Computed values

Task: estimate the GGA-PBEsol result for BaMn2PBi (#107) (remark: not the ground state).
Answer: energy of formation -0.41 eV/atom

Q: What does TM give for BaSr2Ca3 (#123) (+2% biaxial strain in the (100) plane)?
A: The density of states within about 0.2 eV of the Fermi level is 1.621 states/eV per atom.

Q: What does PET-OMat-S (machine-learned potential) give for Na3Ba3As2Bi (#189) (at 3 GPa)?
A: The volume is 30.1 Å³/atom.

Q: What does GGA-PBEsol give for CsBaBi (#129) (at 3 GPa)?
A: The bulk modulus is 23 GPa.

Task: estimate the PET-OMat-S (machine-learned potential) result for HfRuNi4 (#216).
Answer: longitudinal speed of sound in a polycrystal 5.381 km/s, transverse speed of sound in a polycrystal 2.902 km/s and elastic Debye temperature 413.8 K

In experiments on Cr2TeO6 (P42/mnm), the volume is 10.35 Å³/atom (diffraction).
Q: What does GGA-PBEsol give for inverse trirutile Cr2TeO6 (spins ferromagnetic)?
A: The volume is 10.4 Å³/atom.

Task: estimate the SCAN+rVV10 result for MgPtGa (P63/mmc).
Answer: volume 15.7 Å³/atom

Q: What does GGA-PBEsol give for TaNb5As6 (#38)?
A: The volume is 17.1 Å³/atom.

Task: estimate the SevenNet-l3i5 (machine-learned potential) result for SrCaSe4 (#74).
Answer: volume 28.7 Å³/atom

Task: estimate the CAM-B3LYP result for CsAs4N3O6 (#191) (+5.4% shear strain between [1-100] and [11-20]).
Answer: calculated band gap 6.79 eV

Task: estimate the r²SCAN-L result for BiGa2AlN4 (#39).
Answer: mean electron mass 0.52 m_e

Task: estimate the WC result for Sc3As2Se (P63/mmc).
Answer: density of states within about 0.4 eV of the Fermi level 0.328 states/eV per atom

Q: What does r²SCAN give for BaMgIn3 (#119) (at 2 GPa)?
A: The density of states within about 0.2 eV of the Fermi level is 0.297 states/eV per atom.

Task: estimate the HSE06+BSE result for CaO (#194).
Answer: median energy of the optical transitions 8.164 eV

Q: What does GGA-PBEsol give for Fe2Pt3Al (#65) (spins ferromagnetic)?
A: The net moment is 1.06 μB/atom.

Q: What does r²SCAN+rVV10 give for NbW2CoAl2 (#51)?
A: The volume is 14.6 Å³/atom.